Calculated properties

Formula & Space group & Case & Theory & Remark & Result & lab value \\
\hline
C2 Sc3 Y1 & R$\bar{3}$m & - & PET-MAD-S 1.6 (machine-learned potential) & - & mixing enthalpy with respect to R$\bar{3}$m Y$_{2}$C and R$\bar{3}$m Sc$_{2}$C 13.01 meV atom⁻¹ & - \\
Pt1 Se3 Te1 Ti1 & P3m1 & on the lattice of HfPtSe3Te & rVV10 & - & lowest optical-branch frequency at the BZ center (negative for an imaginary mode) 20.24 cm-1 & - \\
Cs1 Rb1 Se1 & F$\bar{4}$3m & - & rSCAN & - & average volume per atom 47 Å³ per atom & - \\
Mo3 O12 W1 & P1 & -1.5% biaxial strain in the (001) plane & HSE06 & - & average volume per atom 14 Å³ per atom & - \\
InGa2AlAs4 & Amm2 & - & SCAN & doubtful: it includes the strain energy of another functional's geometry & formation enthalpy -0.4 eV per atom & - \\
C2 Nb3 Sb2 Ta1 & P3m1 & - & PBEsol & - & lowest optical-branch frequency at the BZ center (negative for an imaginary mode) 77.28 cm-1 & - \\
Au4 La1 Pd1 & F$\bar{4}$3m & - & PBEsol & - & unscreened plasma energy averaged over polarisation directions 4.331 eV; direction-averaged ρλ 13.57 10⁻¹⁶ Ω m²; ν$_{VRH}$ 0.360; longitudinal wave speed c$_{L}$ in a polycrystal 3.623 km/s; polycrystalline transverse sound velocity 1.693 km/s; Debye temperature from elastic wave velocities 211.4 K & - \\
AgBS2 & I-42d & - & HSE06 & - & formation enthalpy -0.3 eV per atom & - \\
Ca3Al4Cd2 & P-62m & - & PBEsol & - & average volume per atom 23 Å³ per atom & - \\
scandium orthovanadate & P2/c & -1.6% uniaxial strain along [010] & PET-MAD-S 1.6+D3(BJ) (machine-learned potential) & - & elastic strain energy 1.184 meV atom⁻¹; σ (uniaxial, tension positive) -2.416 GPa & - \\
Bi8 Pd3 Rh1 & C2/m & - & r2SCAN+D3(BJ)-ATM & doubtful: the cell and its end members may not have kept one structure & mixing enthalpy with respect to I4/mmm Bi$_{2}$Pd and I4/mmm Bi$_{2}$Rh -10.78 meV atom⁻¹ & - \\
Au2 P2 Se3 Te1 & P1 & - & r2SCAN+D3(BJ) & - & formation enthalpy 0.0 eV per atom & - \\
Cd1 K2 S4 Sn1 & I$\bar{4}$2m & +1% biaxial strain in the (110) plane & SCAN0 & - & calculated energy band gap 4.1 eV & unstrained Cd1 K2 S4 Sn1 (monoclinic): band gap 2.2 eV \\
LiH4WNS4 & I-4 & - & rVV10 & - & lowest optical-branch frequency at the BZ center (negative for an imaginary mode) -173.9 cm-1 & - \\
Ag1 C1 N1 O1 & Cmcm & +2% biaxial strain in the (100) plane, other dimensions held & MACE-MPA-0+D3(BJ) (machine-learned potential) & without LO-TO splitting & highest phonon wavenumber at q = 0 (without LO–TO splitting) 2021 cm-1 & - \\
Ni1 Pd1 V4 & Cmmm & -1.5% biaxial strain in the (001) plane & SevenNet-l3i5 (machine-learned potential) & - & elastic strain energy 2.331 meV atom⁻¹; direction-averaged in-plane stress σ$_{ip}$ (positive for tension) -1.782 GPa & - \\
Ga1 O6 Sc3 & R$\bar{3}$ & - & PBEsol & - & formation enthalpy -3.2 eV per atom & - \\
Ga2 La1 Sr1 Zn2 & P$\bar{3}$m1 & - & HISS & - & calculated energy band gap 0.0 eV & - \\
MgGa2Se4 & I-42m & - & HSE06 & - & calculated energy band gap 2.2 eV & MgGa2Se4 (defect chalcopyrite-like, tetragonal, I-4): band gap 2.96 eV (powder, 300 K, UV-Vis-NIR diffuse reflectance) \\
Ag1 Cu1 Rb2 Te2 & P$\bar{6}$m2 & - & evGW@r2SCAN & - & calculated energy band gap 1.5 eV & - \\
Mo4 S5 Se3 & Pm & - & r2SCAN+rVV10 & - & formation enthalpy -0.8 eV per atom & - \\
wurtzite BeO & P63mc & +1.2% uniaxial strain along [1-100] & revM11 & - & calculated direct band gap 15.61 eV & unstrained BeO (P63mc): band gap 10.6 eV \\
Cu1 Ga2 In1 La1 & I$\bar{4}$m2 & - & r2SCAN & - & D(E) averaged from about 0.2 eV below to about 0.2 eV above E$_{F}$ 0.253 states/eV per atom; unscreened plasma energy averaged over polarisation directions 4.304 eV; free-carrier plasma energy in the ab plane 4.506 eV; Drude ħω_p (c-axis component) 3.866 eV; direction-averaged ρλ 20.37 10⁻¹⁶ Ω m²; basal-plane ρλ 20.01 10⁻¹⁶ Ω m² & - \\
Na1 S1 Se1 Y1 & R3m & - & r2SCAN & - & formation enthalpy -2.1 eV per atom & - \\
B1 Br1 Cd2 Cl1 K1 O3 & R3 & - & PBEsol & - & conduction-band effective mass 0.48 m_0 & - \\
germanium disulphide & I$\bar{4}$2d & - & PBEsol on HSE06 bands+SOC & - & mean mobility of electrons over crystal directions at 300 K 16.25 cm²/(V s); basal-plane electron mobility at 300 K 13.54 cm²/(V s); c-axis electron mobility at 300 K 21.66 cm²/(V s); electron mobility μ$_{e}$ in the loading direction at T = 300 K 13.54 cm²/(V s); μ$_{n}$ (⊥ stress, avg., 300 K) 17.60 cm²/(V s); hole mobility at 300 K averaged over x, y and z 31.35 cm²/(V s) & - \\
Al1 Ta2 & Fmmm & - & BLYP & - & calculated energy band gap 0.0 eV & Al1 Ta2 (P42/mnm): band gap 0 eV (metallic, no gap) \\
Cs2 La2 S1 Se3 & P3m1 & +0.75% biaxial strain in the (0001) plane & HSE06 & - & calculated direct band gap 3.417 eV & - \\
Ca2MgAl3 & R-3m & - & PET-MAD-S 1.6 (machine-learned potential) & - & arithmetic mean of the Voigt and Reuss shear moduli 33.67 GPa; modulus of elasticity (Hill average) 80.85 GPa; elastic constant C$_{11}$ 88.48 GPa; elastic constant C$_{12}$ 23.27 GPa; elastic constant C$_{13}$ 21.12 GPa; elastic constant C$_{33}$ 97.45 GPa & - \\
Br1 Cd3 I2 P1 & Pm & +0.75% uniaxial strain along [010] & PBEsol & - & lowest optical-branch frequency at the BZ center (negative for an imaginary mode) 23.92 cm-1 & - \\
Rb3 Se4 V1 & I$\bar{4}$3m & - & rVV10 & - & average volume per atom 34 Å³ per atom & - \\
InGaAlAs3 & Imm2 & - & LMBJ & - & conduction-band effective mass 0.10 m_0 & - \\